rock-salt TiN (Fm-3m), S substituting for N, 1 in 16
functional: DFT-LDA
DOS near EF (about ±0.4 eV): 0.427 states/eV per atom

monoclinic SnVS4 (C2/m, monoclinic), two-dimensional crystal, 1-layer
functional: PBE+D3(BJ)
DOS near EF (about ±0.2 eV): 0.444 states/eV per atom
spin polarisation near the Fermi level: 70.66 %
largest atomic spin magnetic moment: 0.823 μ_B

orthorhombic Al3Sc5N8 (Cmm2, orthorhombic)
functional: AM05
remark: doubtful: it includes the strain energy of another functional's geometry
formation energy: -1.60 eV per atom

trigonal AlGaIn2N4 (P3m1, trigonal), neutral gallium vacancy (VGa), relative to the pure elements, supercell of 32 atoms
functional: SevenNet-l3i5+D3(BJ) (machine-learned potential)
formation energy E_f: 7.65 eV

tetragonal hafnia(100) slab (P42/nmc, tetragonal), 16.0 Å thick layer
functional: GGA-PBEsol
electron affinity (EA): 1.87 eV
experiment: HfO2 (phase not stated): electron affinity 2.7 eV

trigonal Zn3CdS3Se (P3m1, trigonal), at a (0001) biaxial strain of +3%, indices referred to the ordered structure's axes
functional: GGA-PBEsol
theoretical widest band gap in the vicinity of the Fermi level: 1.281 eV
theoretical gap between the highest occupied and lowest unoccupied levels: 1.281 eV

La4InSnGe4 (P4/m), neutral La vacancy, 30-atom cell, from the pure elements
functional: r2SCAN+SOC
remark: doubtful: it includes the strain energy of another functional's geometry
formation energy E_f: 3.61 eV

δ-GaSe (P63mc), sheet, 1 layer
functional: PBE+D3(BJ)
theoretical bandgap: 2.06 eV
experiment: GaSe (P63mc): band gap 3.0 eV (film, 2 layers, 77 K, scanning tunnelling spectroscopy)

MgCd2Zn3O6 (P3m1), Ag substituting for Zn (site 2 of 3), 1 in 9
functional: GGA-PBE
remark: doubtful: the moment doesn't fit the electron count, so bands are partly filled on this k-mesh
total magnetization of the cell: 0.517 μ_B
largest atomic spin magnetic moment: 0.152 μ_B

Bi3SbTe6 (Pm)
functional: PBE+D3(BJ)
average spacing between neighboring layers: 10.07 Å

trigonal Cd2MgK3F9 (P-3m1, trigonal)
functional: PET-MAD-S 1.6 (machine-learned potential)
highest zone-center phonon frequency of the computed cell: 545.7 1/cm

AlInGaPSb2 (P21), neutral Ga vacancy, 24-atom cell, from the pure elements
functional: r²SCAN
remark: doubtful
formation energy E_f: 2.62 eV

orthorhombic TaTlS3(010) slab (Pnma, orthorhombic), 6.9 Å thick layer
functional: r²SCAN
nearest-neighbor distance averaged over all atoms: 2.411 Å
slab thickness between the outermost nuclei: 6.471 Å
shortest interatomic distance: 2.218 Å

orthorhombic NbTaO5 (Pmn21, orthorhombic)
functional: PW91
theoretical widest band gap in the vicinity of the Fermi level: 2.058 eV
theoretical gap between the highest occupied and lowest unoccupied levels: 2.058 eV

Sr2TiNbO6 (P4/mmm), neutral O vacancy (next to 1 Nb and 1 Ti), 30-atom cell, from the pure elements
functional: GGA-PBEsol
formation energy E_f: 6.35 eV

PtCu2Al2 (C2/m)
functional: GGA-PBE
a-axis lattice constant: 8.064 Å
unit-cell edge length b: 3.815 Å
c: 5.870 Å
density ρ: 9.123 g cm⁻³
nearest-neighbor distance averaged over all atoms: 2.572 Å
cell angle beta (conventional cell): 130.7 deg